Task: estimate the r2SCAN meta-GGA result for α-ZnP2 in P43212.
Answer: density of states effective mass for electrons 1.6 m0, conduction-band effective DOS at 300 K 5.1e+19 cm⁻³, energy separation to the next conduction band 0.03 eV, effective mass of a hole (m*h) 0.61 m0, hole density-of-states effective mass 1.9 m0 and effective DOS Nv (T = 300 K) 6.7e+19 cm⁻³
Measurements on ZnP2 (P21/c) find a hole mass of 4.27 m_e (along a, exciton reflectivity and transmission spectra).

Task: estimate the r²SCAN+rVV10 result for C21H40N8O11 in P1.
Answer: density of states effective mass for electrons 14 m0, conduction-band effective DOS at 300 K 1.3e+21 cm⁻³, energy separation to the next conduction band 0.01 eV, hole density-of-states effective mass 15 m0, effective DOS Nv (T = 300 K) 1.4e+21 cm⁻³ and energy spacing of the two uppermost valence bands 0.24 eV

Q: What does r²SCAN+rVV10 give for BOF in Cm?
A: The density of states effective mass for electrons is 7.1 m0, the conduction-band effective DOS at 300 K is 4.8e+20 cm⁻³, the energy separation to the next conduction band is 1.96 eV, the effective mass of a hole (m*h) is 2.5 m0, the hole density-of-states effective mass is 9.1 m0 and the effective DOS Nv (T = 300 K) is 6.9e+20 cm⁻³.

Task: estimate the r²SCAN+rVV10 result for LaCsGeSe4 in P21.
Answer: density of states effective mass for electrons 1.1 m0, conduction-band effective DOS at 300 K 2.9e+19 cm⁻³, energy separation to the next conduction band 0.25 eV, effective mass of a hole (m*h) 0.72 m0, hole density-of-states effective mass 1.7 m0 and effective DOS Nv (T = 300 K) 5.6e+19 cm⁻³